compound, space group, system, experimental value, method, result
Sc5Rh, #12, -, -, DFT-r2SCAN, "cell parameter a 11.13 angstrom; cell length b 3.355 angstrom; c lattice constant 7.640 angstrom; ρ 4.098 g/cm^3; ⟨dNN⟩ 2.827 angstrom; ∠(a, c) of the conventional cell 111.4 degrees"
ZrTa2C, Cmmm, +1% biaxial strain in the (001) plane, -, DFT-r2SCAN, cell parameter a 4.883 angstrom; cell length b 8.817 angstrom; c lattice constant 3.071 angstrom; ρ 11.68 g/cm^3; ⟨dNN⟩ 2.218 angstrom; minimum distance from C to its nearest neighbors 2.143 angstrom
ordered Zr2Si0.75Ge0.25, #89, -, -, DFT-r2SCAN, cell parameter a 6.645 angstrom; c lattice constant 5.317 angstrom; ρ 6.272 g/cm^3; ⟨dNN⟩ 2.768 angstrom
Hg2Zn5S4Se3, #160, -, -, DFT-r2SCAN, cell parameter a 3.973 angstrom; c lattice constant 69.55 angstrom; ρ 5.728 g/cm^3; ⟨dNN⟩ 2.416 angstrom
Ba2PdAuP2, #187, at 2 GPa, -, DFT-PBEsol, cell parameter a 4.225 angstrom; c lattice constant 9.138 angstrom; ρ 7.524 g/cm^3; ⟨dNN⟩ 2.722 angstrom; minimum distance from Ba to its nearest neighbors 3.287 angstrom; d_max from Ba to its first coordination shell 3.398 angstrom
BaSrCuO2Se, I4/mmm, -, -, DFT-r2SCAN, cell parameter a 5.614 angstrom; c lattice constant 14.48 angstrom; ρ 5.812 g/cm^3; ⟨dNN⟩ 2.432 angstrom; minimum distance from Ba to its nearest neighbors 2.712 angstrom; d_max from Ba to its first coordination shell 2.712 angstrom
Mn2FeSn, F-43m, -, -, DFT-r2SCAN, cell parameter a 6.202 angstrom; ρ 7.918 g/cm^3; ⟨dNN⟩ 2.686 angstrom
BaMnGe, #129, at 2 GPa, "BaMnGe (P4/nmm) at ambient pressure: a = 4.521, c = 7.906 Å (diffraction)", DFT-PBEsol, cell parameter a 3.947 angstrom; c lattice constant 9.671 angstrom; ρ 5.840 g/cm^3; ⟨dNN⟩ 2.684 angstrom; minimum distance from Ba to its nearest neighbors 3.236 angstrom; d_max from Ba to its first coordination shell 3.236 angstrom